Simulation summary

## Al₄PAsSb₂ (Cm, #8), +3% uniaxial deformation along [001], cell otherwise fixed
MACE-MPA-0 (machine-learned potential) results
elastic strain energy: 7.467 meV per atom
σ (uniaxial, tension positive): 3.032 GPa

## C₆H₂B₂Cl₂O₄ (P-1, #2), at a pressure of 2 GPa
GW (G0W0@r²SCAN) results
theoretical lowest direct bandgap: 5.738 eV

## yttrium iridium sulfide Y₄IrS₃ (Cmmm, #65)
SevenNet-0 (machine-learned potential) results
cell volume per atom: 22 Å³/atom

## BiSbO₂Se (Cmmm, #65), -2.25% (001) biaxial strain
HSE results
theoretical VBM–CBM gap: 0.3 eV

## cadmium aluminum bismuth oxide Cd₂AlBiO₆ (R3, #146), in the Cd₂GaBiO₆ lattice
QSGW results
theoretical VBM–CBM gap: 2.4 eV

## CH₇Al₃O (P-1, #2)
rVV10 results
effective mass of electrons: 1.62 m0

## β-PbO2 (P42/mnm)
r²SCAN results
cell parameter a: 4.993 Å
c: 3.413 Å
calculated density: 9.335 g/cm³
mean NN distance: 2.170 Å
minimum distance from Pb to any other atom: 2.170 Å
measured: a = 4.93, c = 3.37 Å (rutile), density = 9.4 g/cm³ (plattnerite (tetragonal))

## scandium gallium carbide ScGa₃C₃ (P6₃/mmc, #194)
PET-OMat-S (machine-learned potential) results
elastic modulus C44: 98.20 GPa
VRH Poisson's ratio: 0.192
polycrystalline longitudinal elastic wave velocity v_l: 7.223 km s⁻¹
speed of sound (shear waves, polycrystal): 4.461 km s⁻¹
θ_D from elastic constants: 634.6 K

## cesium lead zinc sulfide Cs₂PbZn₂S₄ (C2/m, #12)
OFR2 results
theoretical lowest direct bandgap: 1.933 eV

## niobium molybdenum arsenide Nb₃MoAs₆ (Cm, #8), at a pressure of 3 GPa
r²SCAN results
maximum first-shell Nb–neighbour separation r_max: 2.681 Å
ΔV/V_0: -2.974 %

## Zr-Mo-Ga compound Zr₄MoGa₃ (I4/mcm, #140), at a pressure of 4 GPa
HSE results
cell volume per atom: 18 Å³/atom

## cesium yttrium scandium selenide Cs₂YScSe₄ (P-3m1, #164), in the Cs₂YScS₄ lattice
HSE results
theoretical lowest direct bandgap: 3.150 eV
VRH shear modulus G: 31.15 GPa
E_Hill: 80.33 GPa
elastic modulus C11: 92.61 GPa
elastic modulus C12: 43.19 GPa
elastic modulus C13: 46.30 GPa

## La₈AsP₃Sb₄ (I4/mmm, #139)
MACE-MPA-0 (machine-learned potential) results
remark: without LO-TO splitting
highest phonon wavenumber at q = 0 (without LO–TO splitting): 200 cm^-1

## hafnium(IV) selenide (Pca2₁, #29)
PET-OMat-S (machine-learned potential) results
VRH shear modulus G: 34.70 GPa
E_Hill: 90.54 GPa
VRH Poisson's ratio: 0.305
polycrystalline longitudinal elastic wave velocity v_l: 3.920 km s⁻¹
speed of sound (shear waves, polycrystal): 2.078 km s⁻¹
θ_D from elastic constants: 242.5 K

## KZC (C2/m, #12)
GGA-PBEsol results
avg. NN distance at the Zn site (2 neighbors): 2.348 Å

## CaMgTi4O8 (Amm2)
HSE results
cell volume per atom: 10 Å³/atom

## Li₃WO₃H₃ (R3, #146)
LDA+U results
remark: doubtful
effective mass of electrons: 3.31 m0

## manganese diboride (P6/mmm, #191)
HSE results
DOS within ~0.4 eV of E_F: 0.066 states/eV per atom
maximum local spin moment: 3.262 Bohr magnetons
measured: ordered moment = 2.6 μB (for Mn, 77 K)

## Rh-Sn compound Rh₇Sn₃ (C2/m, #12), at a pressure of 9 GPa
r²SCAN results
maximum first-shell Rh–neighbour separation r_max: 2.884 Å
ΔV/V_0: -3.834 %

## rubidium lead cadmium selenide Rb₂PbCd₂Se₄ (C2/m, #12)
r²SCAN results
E_onset (α = 10 μm⁻¹): 2.828 eV
R(589 nm): 23.04 %
n(589 nm): 2.846
extinction coefficient at 589 nm: 0.008
n(193 nm): 1.701
extinction coefficient at 193 nm: 1.591

## Ni2CuIn5 (Imm2), at 16 GPa
r²SCAN results
maximum first-shell In–neighbour separation r_max: 3.036 Å
ΔV/V_0: -15.54 %

## copper manganese oxide CuMnO₂ (P-1, #2)
r²SCAN results
maximum first-shell Cu–neighbour separation r_max: 1.832 Å

## Kr (Fm-3m), at 4 GPa
r²SCAN results
effective mass of electrons: 0.38 m0
measured: Kr (solid, Fm-3m) at ambient pressure: electron mass = 0.5 m_e (from Wannier series of methyl iodide impurity, impurity absorption spectra)

## Ca₃SO₆ (R-3, #148), in the Ca₃SeO₆ lattice
r²SCAN results
effective mass of electrons: 0.54 m0

## tellurium (Pm-3m, #221)
GGA-PBEsol results
calculated density: 6.775 g/cm³
mean NN distance: 3.151 Å
cell parameter a: 3.151 Å
avg. NN distance at the Te site (6 neighbors): 3.151 Å
measured: Te (hexagonal (trigonal symmetry), P3121): density = 6.24 g/cm³ (298 K)

## lead hafnium niobium oxide Pb₂HfNbO₆ (P4/mmm, #123)
r²SCAN results
formation enthalpy: -2.5 eV atom⁻¹

## chalcopyrite MgSiP2 (I-42d), -1.5% uniaxial strain along [110]
HSE results
cell parameter a: 5.669 Å
c: 10.28 Å
calculated density: 2.300 g/cm³
mean NN distance: 2.314 Å
smallest first-neighbour distance of silicon: 2.243 Å
maximum first-shell Si–neighbour separation r_max: 2.248 Å
measured: unstrained MgSiP2 (I-42d): a = 5.72, c = 10.11 Å; unstrained MgSiP2 (chalcopyrite, I-42d): density = 2.3 g/cm³ (298 K, X-ray)

## Ag-Ni compound Ag₃Ni (P4/mmm, #123)
vdW-DF-cx results
DOS within ~0.2 eV of E_F: 0.612 states/eV per atom
⟨v_F⟩: 4.940 10⁵ m/s

## sodium lithium zinc sulfide NaLiZnS₂ (P3m1, #156), +1.5% equibiaxial strain in (0001), other strain components zero
PET-OMat-S (machine-learned potential) results
elastic strain energy: 2.892 meV per atom
mean in-plane stress σ_∥ (positive = tensile): 1.582 GPa

## SnSi4CGe4 (I-4m2), +4.5% shear strain between [110] and [001]
AM05 results
theoretical VBM–CBM gap: 0.0 eV

## ZrTeS₄ (P2/m, #10)
r²SCAN+D3(BJ) results
directionally averaged hole effective mass (harmonic mean): 0.215 m0
VRH shear modulus G: 23.48 GPa
E_Hill: 57.66 GPa
VRH Poisson's ratio: 0.228

## Mn5Fe3 (Cmmm)
MEAM (force field) results
remark: without LO-TO splitting
highest phonon wavenumber at q = 0 (without LO–TO splitting): 212 cm^-1